{"compound": "hexagonal cesium nickel chloride", "space_group": "P6_3/mmc, hexagonal", "system": "+2.4% uniaxial deformation along [0001]", "method": "r²SCAN", "volume [Å³ per atom]": 27.2, "measured": "unstrained CsNiCl3 (P63/mmc): volume 25.93 Å³/atom (100 K, diffraction)"}
{"compound": "orthorhombic HfZr3Si4", "space_group": "Pmm2, orthorhombic", "method": "PET-MAD-S 1.6 (machine-learned potential)", "volume [Å³ per atom]": 18.3}
{"compound": "rhombohedral MgCoO2", "space_group": "R-3m, rhombohedral", "method": "PET-OMat-S (machine-learned potential)", "volume [Å³ per atom]": 9.7}
{"compound": "demicheleite-(Cl) (bismuth sulfochloride)", "system": "-1.5% uniaxial deformation along [010]", "method": "PBE+D3(BJ)", "longest distance from Bi to its first shell of neighbours [Å]": 2.920, "mean transverse strain [%]": 0.530}
{"compound": "matlockite-type PbFBr", "system": "same cell size and shape as PbFCl", "method": "HSE06@PBE", "calculated band gap [eV]": 3.40}
{"compound": "hexagonal tantalum digermanide", "space_group": "P6_222, hexagonal", "method": "SevenNet-0 (machine-learned potential)", "volume [Å³ per atom]": 16.4, "measured": "volume 15.79 Å³/atom (diffraction)"}
{"compound": "NaNbO3", "space_group": "R3m", "method": "GGA-PBE", "mean electron mass [electron masses]": 0.87}
{"compound": "hexagonal bismuth tellurochloride", "space_group": "P6_3mc, hexagonal", "method": "PW91", "remark": "doubtful: it includes the strain energy of another functional's geometry", "energy of formation [eV per atom]": -0.61, "measured": "formation enthalpy -165 kJ/mol (give or take 0.023, at 298 K, from vapour pressures)"}
{"compound": "orthorhombic Cu3AsS4", "system": "ε_biax = +1.6% in the (001) plane", "method": "DFT-LDA", "energy relative to the unstrained cell [meV/atom]": 4.728, "mean in-plane stress, positive in tension [GPa]": 2.773}
{"compound": "monoclinic Mo7Ag", "space_group": "C2/m, monoclinic", "system": "ε_biax = -1% in the (001) plane", "method": "EAM (force field)", "volume [Å³ per atom]": 15.8}
{"compound": "orthorhombic Sr2Zr2P3Cl3", "space_group": "Amm2, orthorhombic", "method": "PET-OMat-S (machine-learned potential)", "volume [Å³ per atom]": 25.3}
{"compound": "Hf4O7Te", "space_group": "Pmm2", "method": "GGA-PBE", "remark": "doubtful: it includes the strain energy of another functional's geometry", "energy of formation [eV per atom]": -3.05}